According to r²SCAN, at 300 K with vibrations, DyPaO4 [I41/amd] has a r2SCAN volume at 300 K including vibrational effects of 12.97 Å³/atom. According to r²SCAN, at 300 K with vibrations, orthorhombic Al1 B1 Mg1 O5 Zn1 [Pbam, orthorhombic] has a r2SCAN volume at 300 K including vibrational effects of 9.16 Å³/atom. According to r²SCAN, at 300 K with vibrations, trigonal Ca1 Mn2 P2 [P-3m1, trigonal] has a r2SCAN volume at 300 K including vibrational effects of 19.68 Å³/atom. At the r²SCAN, at 300 K with vibrations level, orthorhombic lanthanum fluoride [Pnma, orthorhombic] shows a r2SCAN volume at 300 K including vibrational effects of 14.46 Å³/atom. Measurements on LaF3 (P-3c1) find a volume of 13.69 Å³/atom (diffraction). According to r²SCAN, at 300 K with vibrations, hexagonal Al3 Li1 [P6$_{3}$/mmc, hexagonal] has a r2SCAN volume at 300 K including vibrational effects of 16.36 Å³/atom. At the r²SCAN, at 300 K with vibrations level, tetragonal Al1 Be1 Co1 O4 [P4$_{1}$22, tetragonal] shows a r2SCAN volume at 300 K including vibrational effects of 8.17 Å³/atom. According to r²SCAN, at 300 K with vibrations, Y6Ge4SiTe [Cmcm] has a r2SCAN volume at 300 K including vibrational effects of 23.95 Å³/atom. According to r²SCAN, at 300 K with vibrations, cubic Fe6 Ni1 O24 Rh1 Sr8 [Pm-3m, cubic] has a r2SCAN volume at 300 K including vibrational effects of 11.48 Å³/atom. At the r²SCAN, at 300 K with vibrations level, orthorhombic sodium germanate [Cmc2$_{1}$, orthorhombic] shows a r2SCAN volume at 300 K including vibrational effects of 14.02 Å³/atom. In experiments on it, the volume is 13.78 Å³/atom (diffraction). At the r²SCAN, at 300 K with vibrations level, rhombohedral Ba3 O6 Y2 [R-3c, rhombohedral] shows a r2SCAN volume at 300 K including vibrational effects of 18.14 Å³/atom. At the r²SCAN, at 300 K with vibrations level, β-silicon carbide shows a r2SCAN volume at 300 K including vibrational effects of 10.43 Å³/atom. When it is measured, the volume is 10.35 Å³/atom (diffraction). According to r²SCAN+rVV10, at 300 K with vibrations, Cs2HgSnS4 [P21/c] has a r2SCAN volume at 300 K including vibrational effects of 33.67 Å³/atom.